Calculated properties

compound & space group & case & observed & theory & remark & result \\
\hline
rock-salt GaN doped with 4.17 at.% Y (cation basis) & - & relaxed lattice parameters and positions (zero stress), one Ga46Y2N48 SQS, no configurational averaging & - & DFT (r2SCAN) & not checked against measurements & lattice constant a 4.255 Å \\
Zn/Ti co-substituted AlN in the layered hexagonal phase, kept flat, with cation-site fractions of 8.33% and 8.33%, respectively & - & relaxed lattice parameters and positions (zero stress), one Al40Zn4Ti4N48 SQS, no configurational averaging & - & DFT (r2SCAN) & not checked against measurements & lattice constant a 3.316 Å; lattice constant c 4.208 Å \\
wurtzite ZnO with Sr on 25% of the cation sites & - & stress-free, one quasi-random Zn36Sr12O48 cell & - & DFT (LDA) & not checked against measurements & lattice constant a 3.354 Å; lattice constant c 5.294 Å \\
wurtzite GaN with 8.33% Ca and 8.33% Zr on the cation sublattice & - & (0001) film, equibiaxial strain 0%, one SQS realization, cell contents Ga40Ca4Zr4N48 & - & DFT (r2SCAN) & not checked against measurements & lattice constant a 3.273 Å; lattice constant c 5.239 Å \\
wurtzite ZnO with 4.17% Li and 4.17% In on the cation sublattice & - & relaxed lattice parameters and positions (zero stress), one Zn44Li2In2O48 SQS, no configurational averaging & - & r2SCAN+rVV10 & not checked against measurements & lattice constant a 3.237 Å; lattice constant c 5.196 Å \\
hafnium lead carbide MAX phase & - & - & a = 3.358 Å (powder) & RPBE & - & lattice constant a 3.4029 Å; lattice constant c 14.8657 Å \\
Mg/Ti co-substituted GaN in the layered hexagonal phase, kept flat, with cation-site fractions of 16.7% and 16.7%, respectively & - & relaxed lattice parameters and positions (zero stress), one Ga32Mg8Ti8N48 SQS, no configurational averaging & - & DFT (PBEsol) & not checked against measurements & lattice constant a 3.385 Å; lattice constant c 4.512 Å \\
wurtzite GaN with Mg on 12.5% of the cation sites and Mo on 4.17% of the cation sites & - & stress-free, one quasi-random Ga40Mg6Mo2N48 cell & - & hybrid DFT (HSE06) & not checked against measurements & lattice constant a 3.221 Å; lattice constant c 5.195 Å \\
layered hexagonal (held flat) Al0.75Sc0.25N with Zr on 6.25% of the cation sites and compensating vacancies on 2.08% of the cation sites & - & stress-free, one quasi-random Al32Sc12Zr3N48 cell & - & DFT (LDA) & not checked against measurements & lattice constant a 3.407 Å; lattice constant c 4.251 Å \\
YAg2 & I4/mmm & - & a = 3.701, c = 9.201 Å (MoSi2 type) & DFT (PBEsol) & - & lattice constant a 3.674 Å; lattice constant c 9.115 Å \\
anatase TiO2 with 3 Te for Ti in 8 formula units & - & one quasi-random cell, stress-free, space group P1, the ideal anatase cell's axes a ≤ b & - & r2SCAN+rVV10 & not checked against measurements; the anatase cell is partly reconstructed & lattice constant a 3.645 Å; lattice constant b 3.827 Å; lattice constant c 11.230 Å; volume per formula unit 38.41 Å³; largest deviation of a cell angle from 90° 10.7 degrees \\
nickel monoaluminide (NiAl) & Pm-3m & with an isotropic external pressure maintained at 4 GPa & NiAl (B2, Pm-3m) at ambient pressure: a = 2.881 Å & DFT (PBEsol) & - & lattice constant a 2.843 Å \\